Simulation summary

## orthorhombic magnesium germanium nitride
PBE results
remark: doubtful: it includes the strain energy of another functional's geometry
heat of formation: -0.54 eV per atom

## AuAg2Sn [Ama2]
PBE results
volume per atom: 19.8 A^3/atom

## D022 titanium trialuminide, at 1.5 GPa
PBEsol results
relative volume variation: -1.300 %

## ordered Zr0.5Ti0.5O2 [P-4m2]
PBEsol results
calculated energy gap: 2.36 eV
measured: Zr0.5Ti0.5O2 (alloy, Pbcn): band gap = 3.65 eV (diffuse reflectance at room temperature)

## Sn3TeSe5 [P31m]
PBEsol results
volume per atom: 26.8 A^3/atom

## L12 Au3Ni [Pm-3m], at 4 GPa
r²SCAN results
remark: doubtful
average DOS within approximately ±0.2 eV of the Fermi level: 0.553 states/eV per atom

## rocksalt potassium fluoride, +2.4% biaxial strain in the (001) plane
PBEsol+D3(BJ) results
total energy per atom referenced to zero strain: 5.860 meV per atom
mean in-plane stress (negative in compression): 2.089 GPa

## Ba2FeMoSe6 [I4/m], at 6 GPa
PBEsol results
remark: doubtful
calculated energy gap: 0.00 eV

## CoNi2WO6 [R3], at 8 GPa
PBE results
magnetic moment per atom: 0.30 μ_B/atom

## Ge2Al2Te5 [P-3m1], at 1 GPa
LDA (VWN) results
remark: doubtful
average DOS within approximately ±0.2 eV of the Fermi level: 0.138 states/eV per atom

## CuCoSe2 [P3m1]
PBEsol results
remark: not the ground state
average DOS within approximately ±0.2 eV of the Fermi level: 0.905 states/eV per atom
average band velocity magnitude at EF: 3.348 10⁵ m/s
spin polarization near EF: 15.01 %
highest spin moment of any atom: 1.036 Bohr magnetons

## TaW [Cmme]
r²SCAN results
longest Ta bond length in the first coordination shell: 3.312 Å